PbCsBrCl2 perovskite (P4/mmm)
functional: MACE-MPA-0 (machine-learned potential)
average volume per atom: 39.9 Å3/atom

LiGeSiN3 (Cm)
functional: GGA-PBE
average volume per atom: 10.7 Å3/atom

4H-lead iodide, atomically thin sheet, 1L
functional: DFT-LDA
calculated bandgap: 2.39 eV
measured: PbI2 (P63mc): optical gap 2.58 eV (nanostructure, 3 layers, 3 nm, 4 K, exciton photoluminescence peak wavelength)

GaInSe3 (R3c)
functional: r2SCAN meta-GGA
remark: doubtful
near-Fermi-level density of states (DOS, window half-width ≈ 0.2 eV): 0.019 states/eV per atom